At the r2SCAN+rVV10+SOC level, Y<sub>2</sub>Ga in I4/mcm shows a V/N of 26.9 A^3/atom.

According to HSE03, Ca<sub>3</sub>AlO in Pm-3m (under uniaxial strain of -1% in the [110] direction) (remark: doubtful: the k-mesh, or the interpolation on it, may be too coarse) has a V/N of 22.5 A^3/atom.

According to DFT-HSE06, gallium sesquiselenide (Ga<sub>2</sub>Se<sub>3</sub>) in I4<sub>1</sub>md has a V/N of 28.4 A^3/atom. As measured, Ga2Se3 (Cc) has a volume of 24.56 Å³/atom (diffraction).

At the DFT-PBEsol level, calcium trisulfide (CaS<sub>3</sub>) in Aea2 shows a V/N of 21.3 A^3/atom.